DFT results

1. Fr2PdH4 (space group P42/mnm): r2SCAN meta-GGA bandgap (r2SCAN, SOC not included) 3.27 eV
2. SrAcON (space group P4/mmm): r2SCAN meta-GGA bandgap (r2SCAN, SOC not included) 0.34 eV
3. K2BaThS4 (space group P2/m): r2SCAN meta-GGA bandgap (r2SCAN, SOC not included) 2.69 eV
4. InTiTaO₆ (space group P-31c): r2SCAN meta-GGA bandgap (r2SCAN, SOC not included) 3.12 eV
5. KInGa2Cl8 (space group P-3m1): r2SCAN meta-GGA bandgap (r2SCAN, SOC not included) 3.94 eV
6. Ag2O(SO4) (space group C2/m): r2SCAN meta-GGA bandgap (r2SCAN, SOC not included) 0.06 eV
7. AuAlS₂ (space group Cmme): r2SCAN meta-GGA bandgap (r2SCAN, SOC not included) 2.50 eV
8. AcSiBO₅ (space group P3₁21): r2SCAN meta-GGA bandgap (r2SCAN, SOC not included) 5.89 eV
9. Sn2(SO4)F2·H2O (space group P21/c): r2SCAN meta-GGA bandgap (r2SCAN, SOC not included) 4.15 eV
10. CsTl₃In₂Cl₆ (space group C2/m): r2SCAN meta-GGA bandgap (r2SCAN, SOC not included) 2.70 eV
11. Ge2IBr3 (space group C2/m): r2SCAN meta-GGA bandgap (r2SCAN, SOC not included) 2.30 eV
12. phenakite (Be₂SiO₄): r2SCAN meta-GGA bandgap (r2SCAN, SOC not included) 6.70 eV; vs measured: band gap = 8.5 eV (single crystal, 300 K, estimate from VUV reflection and luminescence excitation spectra)
13. K₂Ti₂O₃Se₂ (space group C2/m): r2SCAN meta-GGA bandgap (r2SCAN, SOC not included) 1.63 eV
14. Cs5AsS4Br2 (space group Amm2): r2SCAN meta-GGA bandgap (r2SCAN, SOC not included) 2.57 eV
15. Sr₂SnSe₃ (space group Immm): r2SCAN meta-GGA bandgap (r2SCAN, SOC not included) 1.54 eV
16. CsPbLaO3 (space group P21/m): r2SCAN meta-GGA bandgap (r2SCAN, SOC not included) 3.15 eV
17. Rb₃LaBi₂S₆ (space group C2/m): r2SCAN meta-GGA bandgap (r2SCAN, SOC not included) 2.59 eV
18. Ga2GeTe (space group I-42d): r2SCAN meta-GGA bandgap (r2SCAN, SOC not included) 0.78 eV
19. AuScS₂ (space group P2/c): r2SCAN meta-GGA bandgap (r2SCAN, SOC not included) 1.17 eV
20. Tl₆Ge₂O₇ (space group P-3): r2SCAN meta-GGA bandgap (r2SCAN, SOC not included) 1.84 eV
21. KOH (space group P2₁/c): r2SCAN meta-GGA bandgap (r2SCAN, SOC not included) 4.56 eV
22. C₆H₄LiNO₃ (space group C2/c): r2SCAN meta-GGA bandgap (r2SCAN, SOC not included) 3.04 eV
23. Tl₃Bi₂SbSe₆ (space group C2/m): r2SCAN meta-GGA bandgap (r2SCAN, SOC not included) 0.19 eV
24. Mg₂IrH₅ (space group I4mm): r2SCAN meta-GGA bandgap (r2SCAN, SOC not included) 0.77 eV